orthorhombic WFe in Cmmm | PBEsol+DMFT | calculated band gap 0.00 eV
Na2CdBr4 in Cmmm | DFT (r2SCAN) | static dielectric constant 6.1
L12 NbRh₃, +1.5% biaxial strain in the (110) plane | PET-OMat-S (machine-learned potential) | volume 15.1 Å³ per atom; vs experimental value: unstrained NbRh3 (Pm-3m): volume 14.34 Å³/atom (diffraction)
orthorhombic GeClF in Pnma | rVV10 | volume 19.6 Å³ per atom